1. Mg₄Ag₆InHg (P2/m), periodic 1/1 multilayer: DFT (r2SCAN) V/N 18.4 Å³ per atom
2. Ag₃Sn (I4/mmm): PET-OMat-S (machine-learned potential) V/N 19.4 Å³ per atom [expt.: Ag3Sn (Pmmn): volume = 18.49 Å³/atom (diffraction)]